DFT results

According to r2SCAN, an isolated sheet of HfSnS<sub>2</sub>Se<sub>2</sub> (uniaxial strain ε<sub>yy</sub> = -1%, y in-plane and ⊥ shortest lattice vector) has a lattice parameter along the a axis of 3.730 Å, a unit cell dimension b of 6.472 Å, an avg. NN distance r<sub>NN</sub> of 2.579 Å, a thickness between the outermost atoms of 3.044 Å, a shortest S–neighbor distance in the first coordination shell of 2.513 Å and a longest S bond length in the first coordination shell of 2.708 Å.

According to r2SCAN, Ni<sub>3</sub>B (Pnma, no. 62) has a lattice parameter along the a axis of 5.153 Å, a unit cell dimension b of 6.556 Å, a lattice parameter c of 4.338 Å, a ρ of 8.470 g/cm^3, an avg. NN distance r<sub>NN</sub> of 2.009 Å and a shortest B–neighbor distance in the first coordination shell of 2.009 Å. When it is measured, a = 5.222, b = 6.617, c = 4.392 Å (293 K, diffraction, on the paper's own axes) and the density is 8.19 g/cm³ (X-ray).

At the PBE level, HgHfNSb (P3m1) (remark: doubtful) shows a lattice parameter along the a axis of 4.266 Å, a lattice parameter c of 6.479 Å and an average first-shell bond length around the Hf site of 1.936 Å.

According to PBE+D3(BJ), SeS (P2) (at 4.5 GPa) has a lattice parameter along the a axis of 4.854 Å, a unit cell dimension b of 3.758 Å, a lattice parameter c of 6.606 Å, a ρ of 4.590 g/cm^3, an avg. NN distance r<sub>NN</sub> of 2.225 Å and a longest S bond length in the first coordination shell of 2.324 Å. Experimentally, SeS (phase not stated) at ambient pressure has a density of 3.29 g/cm³.

According to PBE, MgZn<sub>2</sub>O<sub>3</sub> (P3m1, no. 156) (ε<sub>biax</sub> = +1.5% in the (0001) plane) has a lattice parameter along the a axis of 3.343 Å, a lattice parameter c of 15.50 Å, a ρ of 4.494 g/cm^3, an avg. NN distance r<sub>NN</sub> of 2.009 Å, a shortest Zn–neighbor distance in the first coordination shell of 2.014 Å and a longest Zn bond length in the first coordination shell of 2.030 Å.

According to PBEsol, ordered Sn<sub>0.125</sub>Si<sub>0.375</sub>Ge<sub>0.5</sub> (Amm2, no. 38) (+1.2% [010] uniaxial strain) has a lattice parameter along the a axis of 4.017 Å, a unit cell dimension b of 8.151 Å, a lattice parameter c of 11.34 Å, a ρ of 4.414 g/cm^3, an avg. NN distance r<sub>NN</sub> of 2.436 Å and a shortest Ge–neighbor distance in the first coordination shell of 2.394 Å.

At the r2SCAN level, Mg<sub>3</sub>Pb<sub>5</sub>S<sub>7</sub>Se (R3m, no. 160) shows a lattice parameter along the a axis of 4.012 Å, a lattice parameter c of 80.89 Å, a ρ of 6.240 g/cm^3, an avg. NN distance r<sub>NN</sub> of 2.833 Å, a shortest Mg–neighbor distance in the first coordination shell of 2.674 Å and a longest Mg bond length in the first coordination shell of 2.767 Å.

According to r2SCAN, ordered Sn<sub>0.25</sub>Ge<sub>0.25</sub>Si<sub>0.5</sub>O<sub>2</sub> (C2, no. 5) has a lattice parameter along the a axis of 7.114 Å, a unit cell dimension b of 7.090 Å, a lattice parameter c of 7.184 Å, a ρ of 3.442 g/cm^3, an avg. NN distance r<sub>NN</sub> of 1.660 Å and an interaxial angle β in the conventional cell of 90.12 deg.

At the PBE level, Cr<sub>3</sub>Zn<sub>9</sub>Tl (Fmm2, no. 42) shows a lattice parameter along the a axis of 13.11 Å, a unit cell dimension b of 13.28 Å and a lattice parameter c of 9.330 Å.

At the PBEsol level, TaWGe<sub>2</sub>Si<sub>2</sub> (C2/m, no. 12) shows a lattice parameter along the a axis of 8.770 Å, a unit cell dimension b of 3.283 Å, a lattice parameter c of 6.560 Å, a ρ of 10.74 g/cm^3, an avg. NN distance r<sub>NN</sub> of 2.677 Å and an interaxial angle β in the conventional cell of 112.0 deg.

At the PBE level, Sr2ZnMoO6 (Fm-3m) (at 5 GPa) shows a lattice parameter along the a axis of 7.927 Å, a ρ of 5.768 g/cm^3, an avg. NN distance r<sub>NN</sub> of 2.104 Å, a shortest Mo–neighbor distance in the first coordination shell of 1.911 Å, a longest Mo bond length in the first coordination shell of 1.911 Å and a volumetric strain of -3.373 %.

According to r2SCAN, ordered GaP<sub>0.25</sub>As<sub>0.75</sub> (Amm2, no. 38) (ε<sub>biax</sub> = +3% in the (001) plane) has a lattice parameter along the a axis of 4.089 Å, a unit cell dimension b of 8.176 Å, a lattice parameter c of 10.92 Å, a ρ of 4.862 g/cm^3, an avg. NN distance r<sub>NN</sub> of 2.437 Å and a shortest P–neighbor distance in the first coordination shell of 2.411 Å.

According to PBE+U, KBa<sub>2</sub>V<sub>2</sub>O<sub>7</sub> (I4mm, no. 107) has a lattice parameter along the a axis of 3.953 Å and a lattice parameter c of 21.67 Å.

At the PBE level, ordered Cd<sub>0.25</sub>Mg<sub>0.25</sub>Hg<sub>0.5</sub>S<sub>0.25</sub>Te<sub>0.75</sub> (Pm, no. 6) shows a lattice parameter along the a axis of 6.387 Å, a unit cell dimension b of 4.573 Å, a lattice parameter c of 9.122 Å, a ρ of 5.938 g/cm^3 and an avg. NN distance r<sub>NN</sub> of 2.698 Å.

According to PBE+D3(BJ), MgSn2O3 (P21/m) (+1.2% uniaxial strain along [010]) has a lattice parameter along the a axis of 5.994 Å, a unit cell dimension b of 4.044 Å, a lattice parameter c of 8.539 Å, a ρ of 5.015 g/cm^3, an avg. NN distance r<sub>NN</sub> of 2.085 Å and a shortest Mg–neighbor distance in the first coordination shell of 1.983 Å.

At the PBE level, BaCdBiF (P4/nmm, no. 129) (-2% [001] uniaxial strain) shows a lattice parameter along the a axis of 4.735 Å, a lattice parameter c of 9.776 Å, a ρ of 7.238 g/cm^3, an avg. NN distance r<sub>NN</sub> of 2.876 Å, a shortest Cd–neighbor distance in the first coordination shell of 3.034 Å and a longest Cd bond length in the first coordination shell of 3.348 Å.